The (112̄0) facet of ordered AlAs₀.₅Sb₀.₅ (P3m1) (12.5-Å-thick slab) was studied in DFT-r2SCAN, where its ionization energy equals 5.1 eV.
Within DFT-r2SCAN, the (110) facet of cubic indium mononitride (12.5-Å-thick slab) is found to have an ionization energy of 5.3 eV.
Within WC, the (001) facet of α-cristobalite silicon(IV) oxide (P4₁2₁2) (5.3-Å-thick slab) is found to have an ionization energy of 7.8 eV. As measured, SiO2 (amorphous) has an ionisation energy of 9.4 eV.
Within SCAN, the (110) surface of AlN (Fm-3m) (7.2 Å film) is found to have an ionization energy of 4.7 eV. In experiments on AlN (P63mc), the ionisation energy is 9.5 eV (air-exposed epitaxial film, unchanged after sputter and anneal, synchrotron ARUPS).
A 2D form of Hf₂TiS₆ (C2/m) (2-layer) was studied in DFT-PBEsol, where its ionization energy equals 6.2 eV.
A 2D form of Sn₅ZnO₆ (Pm) (2-layer) was studied in PBE+D3(BJ) (remark: doubtful), where its ionization energy equals 4.3 eV.
Within rSCAN, a sheet of rhombohedral GeSe (R3m) (2 layers) (remark: doubtful) is found to have an ionization energy of 4.7 eV. When GeSe (orthorhombic (GeS-type, Pnma)) is measured, the ionisation energy is 5.47 eV (photoemission).
A 2D form of kawazulite (Bi₂SeTe₂) (3-layer) was studied in PBE+D3, where its ionization energy equals 5.1 eV.
Within LAK, a 2D form of ordered Hf₀.₅Zr₀.₅S₁.₅Se₀.₅ (Cm) (2-layer) is found to have an ionization energy of 6.4 eV.
A neutral Mo vacancy defect (VMo) in a sheet of MoW₂S₆ (supercell of 36 atoms) was studied in DFT-PBE, where its ionization energy equals 5.5 eV.
Within DFT (LDA), a 2D form of BiSbSe₃ (C2/m) (2-layer) is found to have an ionization energy of 5.6 eV.
Within DFT-PBE, the (112̄0) facet of AlBN₂ (R3m) (4.3-Å-thick slab) is found to have an ionization energy of 4.8 eV.
Within DFT-PBE, a sheet of GeSSe (remark: doubtful) is found to have an ionization energy of 5.7 eV.
Within r2SCAN+D3(BJ), a 2D form of 4H-cadmium diiodide (layer count 1) is found to have an ionization energy of 6.6 eV.
Within HSE06@PBE, the (100) surface of TlGaTe2 (I4/mcm) (8.4 Å film) is found to have an ionization energy of 5.8 eV.
Within RPBE, the (010) surface of Sc2AlN3 (C2/c) (9.3 Å film) is found to have an ionization energy of 3.7 eV.
Within DFT-PBE, the (100) surface of Cd5Se3Te2 (Imm2) (4.5 Å film) is found to have an ionization energy of 5.6 eV.
Within DFT-PBE, the (110) facet of 3C-carborundum (F4̄3m) (film thickness: 9.2 Å, termination: H) is found to have an ionization energy of 5.1 eV.
Within HSE06@PBE, the (110) facet of zinc-blende ZnTe (4.4-Å-thick slab) is found to have an ionization energy of 5.9 eV. In the lab, it shows an ionisation energy of 5.75 eV ((110) face).
The (112̄0) facet of delafossite copper(I) gallium oxide (8.9-Å-thick slab) was studied in DFT (LDA), where its ionization energy equals 5.1 eV.
Within PBE+D3, the (001) surface of rock-salt NaBr (Fm-3m) (8.9 Å film) is found to have an ionization energy of 6.4 eV.
Within HSE06@PBE, the (001) surface of galena (PbS) (Fm-3m) (18.1 Å film) is found to have an ionization energy of 4.8 eV. In experiments on PbS (Fm-3m), the ionisation energy is 5 eV (photoemission threshold).
Within DFT-HSE06, the (11-20) surface of KO3Br (R3m) (8.9 Å film) is found to have an ionization energy of 7.6 eV.
The (112̄0) facet of ordered Mg₀.₅Zn₀.₅Te (P3m1) (13.4-Å-thick slab) was studied in PW91, where its ionization energy equals 5.6 eV.